{"formula": "V2CoMg", "sg": "#216", "xc": "DFT-PBEsol", "remark": "doubtful: a reported test of magnetic order or of stability may not show what is said of it", "largest spin moment on one atom [μB]": 1.923}
{"formula": "Rb3KIn4P4H4", "sg": "#160", "xc": "PET-OMAD-S (machine-learned potential)", "shear modulus (Hill average) [GPa]": 18.47, "Young's modulus (Hill average) [GPa]": 45.99, "elastic constant C11 [GPa]": 67.58, "elastic constant C12 [GPa]": 27.51, "elastic constant C13 [GPa]": 14.38, "elastic constant C33 [GPa]": 38.56}
{"formula": "BeTe", "sg": "F-43m", "case": "+2.4% uniaxial strain along [110]", "xc": "DFT (r2SCAN)", "mean electron effective mass [m_e]": 0.37}
{"formula": "Pb5S6", "sg": "#12", "case": "on the lattice of Sn5S6", "xc": "hybrid DFT (HSE06)", "computed band gap [eV]": 0.00}
{"formula": "alpha-Si3N4", "sg": "P31c", "case": "+1.8% shear strain between [0001] and [11-20]", "xc": "DFT (r2SCAN)", "energy relative to the unstrained cell [meV/atom]": 1.458, "shear stress [GPa]": 2.484}
{"formula": "PoSe3", "sg": "#229", "case": "+0.75% biaxial strain in the (001) plane", "xc": "PET-MAD-S 1.6 (machine-learned potential)", "volume [Å³/atom]": 26.2}
{"formula": "Al4SnGeTe2", "sg": "#82", "case": "-1.2% uniaxial strain along [110]", "xc": "r2SCAN+D3(BJ)", "computed smallest direct gap [eV]": 1.198}
{"formula": "Sr6ZnAl", "sg": "#65", "xc": "DFT-PBEsol", "volume [Å³/atom]": 40.1}
{"formula": "Y4SnSbS2", "sg": "#10", "xc": "hybrid DFT (HSE06)", "bulk modulus [GPa]": 71}
{"formula": "Na2ZnSnTe4", "sg": "#82", "xc": "hybrid DFT (HSE06)", "formation energy [eV/atom]": -0.64}
{"formula": "ScGa2", "sg": "P6/mmm", "measured": "ScGa2 (Imma): volume = 18.06 Å³/atom (diffraction)", "xc": "TM", "volume [Å³/atom]": 17.1}
{"formula": "palmierite-type Ba3Nb2O8", "sg": "R-3m", "case": "at 3 GPa", "xc": "MS1", "computed band gap [eV]": 5.34}
{"formula": "SrMg4O5", "sg": "#12", "xc": "DFT-PBEsol", "mean distance from the Mg site to its 6 nearest neighbours [Å]": 2.196}
{"formula": "CrOCl", "case": "atomically thin sheet", "xc": "DFT-PBEsol", "largest spin moment on one atom [μB]": 2.389}
{"formula": "TiCoCuAl", "sg": "#216", "xc": "PET-OMat-S (machine-learned potential)", "longitudinal speed of sound in a polycrystal [km/s]": 5.969, "transverse speed of sound in a polycrystal [km/s]": 2.883, "elastic Debye temperature [K]": 410.7}
{"formula": "CsInI3", "sg": "#148", "case": "-0.75% biaxial strain in the (0001) plane", "xc": "DFT-PBEsol", "lattice constant a [Å]": 8.458, "lattice constant c [Å]": 20.96, "density [g/cm³]": 4.822, "mean distance to the nearest neighbour [Å]": 3.203, "shortest distance from Cs to its first shell of neighbours [Å]": 4.032, "longest distance from Cs to its first shell of neighbours [Å]": 4.426}
{"formula": "PbGe8C", "sg": "#160", "xc": "DFT-PBEsol", "formation energy [eV/atom]": 0.39}
{"formula": "Cd2AuZn3", "sg": "#166", "xc": "PET-OMat-S (machine-learned potential)", "volume [Å³/atom]": 17.8}
{"formula": "C20H14MnO10", "sg": "#2", "xc": "rVV10", "net magnetic moment [μB/atom]": 0.11}
{"formula": "MgCdHg2Se4", "sg": "#25", "xc": "PET-OMAD-S (machine-learned potential)", "remark": "without LO-TO splitting", "highest zone-center phonon frequency [cm-1]": 274}
{"formula": "Rb2KAg3Bi2", "sg": "#166", "xc": "DFT (r2SCAN)", "formation energy [eV/atom]": -0.32}
{"formula": "CuS", "sg": "#194", "xc": "PET-MAD-S 1.6 (machine-learned potential)", "energy relative to the C2/m structure [meV/atom]": 57.60}
{"formula": "LaAlS3", "sg": "#167", "case": "+3% uniaxial strain along [1-100], other dimensions held", "xc": "hybrid DFT (HSE06)", "remark": "doubtful: the cells may differ in a second way, such as a distortion that only some of them made, so their differences needn't come from the stated change", "computed smallest direct gap [eV]": 2.143}
{"formula": "Sr2CuMnO3Se", "sg": "#129", "xc": "DFT (r2SCAN)", "net magnetic moment [μB/atom]": 0.51}